According to DFT-r2SCAN, Zn substituting for Au (6-fold site) in Au7CuIn2Sb2 in Fmmm (1 in 14) (remark: doubtful) has an electronic density of states near the Fermi level (within about 0.4 eV) of 0.390 states/eV per atom. At the DFT-r2SCAN level, the (001) surface plane of Co2Pd3Ni4 in C2/m, #12 (5.5 Å thick layer) shows an electronic density of states near the Fermi level (within about 0.2 eV) of 0.866 states/eV per atom, a degree of spin polarisation around EF of -68.67 % and a maximum local spin moment of 2.273 μ_B. According to HISS, TiPdNiSn in F-43m, #216 has an electronic density of states near the Fermi level (within about 0.4 eV) of 0.382 states/eV per atom. According to MVS, a two-dimensional crystal of low-temperature chromic iodide (2-layer-thick film) has a maximum local spin moment of 3.336 μ_B. According to r2SCAN+rVV10, neutral copper at an interstitial site in CsFeMo2O8 in P-3, #147 (36-atom supercell, elemental reference states) (remark: not the ground state) has an E_f of 1.01 eV. At the DFT-r2SCAN level, Co5Ga3Sn2 in P21/m, #11 shows a lattice parameter along the a axis of 4.076 Å, a b-axis length of 11.12 Å and a lattice parameter c of 6.424 Å. At the DFT-PBEsol level, the (10-11) surface plane of Rh2ZnSn4 in R-3m, #166 (7.4 Å thick layer) shows a calculated bandgap energy of 0.00 eV. At the r2SCAN+rVV10 level, niobium-site iron (4-fold site) in Nb3Si2 in P4/mbm, #127 (8.33% Fe doping) shows an electronic density of states near the Fermi level (within about 0.4 eV) of 0.479 states/eV per atom, a degree of spin polarisation around EF of -14.89 %, a net spin magnetization integrated over the cell of 3.104 μ_B and a maximum local spin moment of 2.966 μ_B. At the PET-OMat-S (machine-learned potential) level, the (110) surface plane of Mg2Cr2O7 in C2/m, #12 (14.8 Å thick layer) shows a surface energy σ of 0.31 J/m^2. According to SCAN+rVV10, the (100) surface plane of Ca2LaIr in Pnma, #62 (11.3 Å thick layer) (remark: doubtful: it includes the strain energy of another functional's geometry) has a surface energy σ of 0.99 J/m^2. According to AM05, the (100) surface plane of MgTl2SiSe4 in I-42m, #121 (7.9 Å thick layer) has a surface energy σ of 0.15 J/m^2. At the DFT-HSE06 level, the (101) surface plane of tetragonal calcium dichloride (6.9 Å thick layer) shows an ionization potential of 8.28 eV. According to DFT-PBEsol, a (0001) slab of MnPt2Ni9 (thickness ≈ 12 Å, indexed as {111} in the underlying cubic cell) has a net spin moment of 0.85 Bohr magnetons per atom. At the r2SCAN+rVV10 level, GeSe (germanium(II) selenide) in C2/m, #12 shows a bulk modulus K of 32 GPa. In the lab, GeSe (Pnma) shows a bulk modulus of 37.9 GPa. According to PET-MAD-S 1.6 (machine-learned potential), germanium-site aluminum (site 2 of 2) in Pd2Ge in P31m, #157 (1 in every 9 substituted) has an energy of substitution of -0.79 eV. According to HISS, the (100) surface plane of KSnBr3 (potassium tin tribromide) in Cmcm, #63 (4.3 Å thick layer) has an ionization potential of 5.70 eV.